Calculated properties

SevenNet-0 (machine-learned potential) gives NaYIn2I6 in R3 a Voigt–Reuss–Hill shear modulus of 4.24 GPa, a VRH Young's modulus of 11.43 GPa, an elastic stiffness constant C<sub>11</sub> of 19.65 GPa, an elastic stiffness constant C<sub>12</sub> of 12.20 GPa, an elastic stiffness constant C<sub>13</sub> of 9.19 GPa and an elastic stiffness constant C<sub>33</sub> of 14.77 GPa. AM05 predicts that Cu4SiGeTe6 in Cm (remark: doubtful: it includes the strain energy of another functional's geometry) has a formation enthalpy of -0.06 eV atom⁻¹. r²SCAN predicts that BeNaAgSiSe<sub>4</sub> in #82 has a mean atomic volume of 22.9 Å³/atom. PBEsol predicts that the scandium vanadium nitride ScV<sub>2</sub>N<sub>3</sub> in #71 (cell parameters taken from ScTi<sub>2</sub>N<sub>3</sub>) has a near-Fermi-level density of states (DOS, window half-width ≈ 0.2 eV) of 0.681 states/eV per atom, an unscreened plasma energy averaged over polarisation directions of 4.574 eV and a ρ<sub>0λ</sub> averaged over transport directions of 8.428 10⁻¹⁶ Ω m². PBEsol predicts that the sodium lithium titanium oxide Na<sub>2</sub>Li<sub>2</sub>TiO<sub>4</sub> in #12 has a mean atomic volume of 10.9 Å³/atom. PBEsol gives In4AlN5 in R3m a lowest zone-center optical phonon frequency (negative if imaginary) of 53.88 cm⁻¹. r²SCAN+SOC predicts that the cobalt silver carbide Co<sub>3</sub>AgC in #221 has a near-Fermi-level density of states (DOS, window half-width ≈ 0.2 eV) of 0.389 states/eV per atom, a maximum local spin moment of 1.601 μ_B and a maximum on-site orbital magnetic moment (absolute value) of 0.089 μ_B. r²SCAN predicts that WAu5 in Cmmm (remark: without LO-TO splitting) has an ω<sub>max</sub>(Γ) of 146 cm⁻¹. DD-r²SCANH predicts that SnPS<sub>3</sub> in #148 has a theoretical VBM–CBM gap of 2.33 eV. LDA predicts that A15 Mo3Si in Pm-3n has a mean atomic volume of 14.2 Å³/atom. Experimentally, it has a volume of 14.58 Å³/atom (diffraction). WC gives the cobalt platinum silicide CoPtSi<sub>4</sub> in #123 (under 12 GPa) a near-Fermi-level density of states (DOS, window half-width ≈ 0.2 eV) of 0.204 states/eV per atom. r²SCAN gives B2 CoSi (-2.25% biaxial strain in (001), no Poisson relaxation) a lowest zone-center optical phonon frequency (negative if imaginary) of 321.8 cm⁻¹. PBEsol gives ordered Mg<sub>0.5</sub>Zn<sub>0.5</sub>O in #141 (-0.8% uniaxial deformation along [001]) an E(ε) − E(0) of 0.390 meV per atom and a uniaxial stress σ (positive in tension) of -1.507 GPa. r²SCAN gives Cs<sub>5</sub>F<sub>4</sub>Br in #12 a lowest zone-center optical phonon frequency (negative if imaginary) of 32.94 cm⁻¹. PBEsol+DMFT predicts that YNi<sub>2</sub>GeAs in #107 has a largest lasting magnetic moment of any d shell in the paramagnetic regime of 0.041 μ_B, a largest instantaneous d-shell magnetic moment of 0.967 μ_B and a quasiparticle mass enhancement factor m*/m<sub>b</sub> of 1.179. PET-OMat-S (machine-learned potential) predicts that Cu<sub>3</sub>Sn<sub>2</sub>Pb intermetallic in #155 (remark: without LO-TO splitting) has an ω<sub>max</sub>(Γ) of 197 cm⁻¹. MACE-MPA-0 (machine-learned potential) gives trigonal LiNbO<sub>3</sub> a formation enthalpy of -2.64 eV atom⁻¹. Experimentally, it has a formation enthalpy of -1342 kJ/mol (rhombohedral, powder, 298 K, oxide melt solution calorimetry with thermochemical cycle). r²SCAN+rVV10 predicts that the calcium lanthanum platinum arsenide CaLaPt<sub>2</sub>As<sub>2</sub> in #164 has a near-Fermi-level density of states (DOS, window half-width ≈ 0.2 eV) of 0.284 states/eV per atom. LDA gives the barium scandium zirconium oxide Ba<sub>2</sub>ScZrO<sub>6</sub> in #225 a near-Fermi-level density of states (DOS, window half-width ≈ 0.2 eV) of 0.730 states/eV per atom. HSE06 gives PtIn<sub>2</sub> intermetallic in #140 (remark: doubtful) a near-Fermi-level density of states (DOS, window half-width ≈ 0.2 eV) of 0.341 states/eV per atom. r²SCAN predicts that TaNbMo<sub>3</sub> intermetallic in #160 has a mean atomic volume of 16.5 Å³/atom. PBEsol gives PdIn2F6 in Fm-3m a formation enthalpy of -1.49 eV atom⁻¹. LDA predicts that the barium magnesium silver silicide BaMg<sub>2</sub>AgSi in #107 has a near-Fermi-level density of states (DOS, window half-width ≈ 0.2 eV) of 0.435 states/eV per atom. HSE06 gives Li4NI in R-3m (on the lattice of Li4NBr) a mean NN distance of 2.072 Å and an average I-site bond length (6 nearest neighbors) of 2.662 Å. PBEsol predicts that the cesium mercury lead sulfide Cs<sub>2</sub>Hg<sub>3</sub>Pb<sub>2</sub>S<sub>8</sub> in #2 has a formation enthalpy of -0.41 eV atom⁻¹. r²SCAN gives ordered Hf<sub>0.5</sub>Zr<sub>0.5</sub>Pb<sub>2</sub> in #2 a near-Fermi-level density of states (DOS, window half-width ≈ 0.4 eV) of 0.398 states/eV per atom, a highest zone-center phonon frequency of the computed cell of 155.0 cm⁻¹ and a mixing enthalpy with respect to Cmcm ZrPb<sub>2</sub> and Cmcm HfPb<sub>2</sub> of 0.083 meV per atom. r²SCAN+rVV10 predicts that CaF2-type CoSi<sub>2</sub> (+2% (110) biaxial strain) has a mean atomic volume of 12.7 Å³/atom. Experimentally, unstrained CoSi2 (Fm-3m) has a volume of 12.87 Å³/atom (diffraction). r²SCAN gives ordered SrTe<sub>0.25</sub>Se<sub>0.75</sub> in #166 a mean atomic volume of 32.5 Å³/atom. optB86b-vdW predicts that the barium magnesium sulfide BaMg<sub>2</sub>S<sub>3</sub> in #71 has a theoretical VBM–CBM gap of 1.99 eV. HSE06 gives Ba<sub>3</sub>Al<sub>3</sub>Ge<sub>2</sub>SbO<sub>14</sub> in #150 (cell parameters taken from Ba<sub>3</sub>Ga<sub>3</sub>Ge<sub>2</sub>SbO<sub>14</sub>) a theoretical E<sub>g</sub>^dir of 5.331 eV. PET-MAD-S 1.6 (machine-learned potential) predicts that the potassium gallium bromide K<sub>4</sub>GaBr<sub>5</sub> in #79 has an elastic stiffness constant C<sub>44</sub> of 4.59 GPa, a Poisson's ratio from the Hill-averaged bulk and shear moduli of 0.271, a longitudinal sound speed in the polycrystalline material of 2.923 km/s, an aggregate shear-wave velocity V<sub>S</sub> of 1.639 km/s and a Debye temperature derived from elastic moduli of 165.0 K. r²SCAN+SOC predicts that VTaC2 in R-3m (on the lattice of HfTaC2) has a near-Fermi-level density of states (DOS, window half-width ≈ 0.2 eV) of 0.497 states/eV per atom and an average v<sub>F</sub> of 4.078 10⁵ m/s.